First-principles data

[HSE06@PBE] Zn2CdGa2GeO8 (Cm), -1% axial strain in the [010] direction: calculated min. direct gap = 2.301 eV
[DFT (LDA)] thallium(I) hexafluorosilicate (Fm-3m): calculated min. direct gap = 4.658 eV
[HSE06@PBE] tin tetraiodide (P-43m): calculated min. direct gap = 1.803 eV; vs observed: SnI4 (Pa-3): optical gap 2.6 eV (film, UV-vis absorption)
[DFT-r2SCAN] Li16Ta2As8O (R-3): calculated min. direct gap = 2.134 eV
[DFT-PBE] SnWO5 (Pmn2_1), +1.6% axial strain in the [001] direction: calculated min. direct gap = 1.317 eV
[HSE06@PBE] GaAl3AsSb3 (Cm), biaxial ε∥ = +2%, (100) plane: calculated min. direct gap = 0.685 eV
[DFT-PBEsol] Al3P2As (Imm2): calculated min. direct gap = 1.445 eV
[DFT-PBEsol] CdZnTe2 (R3m), -2.25% biaxial strain in the (0001) plane: calculated min. direct gap = 0.771 eV
[DFT-HSE06] zinc blende boron antimonide: calculated min. direct gap = 3.530 eV
[r2SCAN+rVV10] chlorine trifluoride (Cmc2_1) (remark: doubtful: it relaxed to a cell whose proportions differ from the given one's by over 8%): calculated min. direct gap = 3.297 eV
[r2SCAN+rVV10] beta-In2Se3 (R-3m): calculated min. direct gap = 0.679 eV; vs observed: smallest direct gap 1.16 eV (β, in the basal plane, 300 K, E perpendicular to c, absorption)
[DFT-PBEsol] cubic disodium tungstate, at 20 gigapascals: calculated min. direct gap = 5.309 eV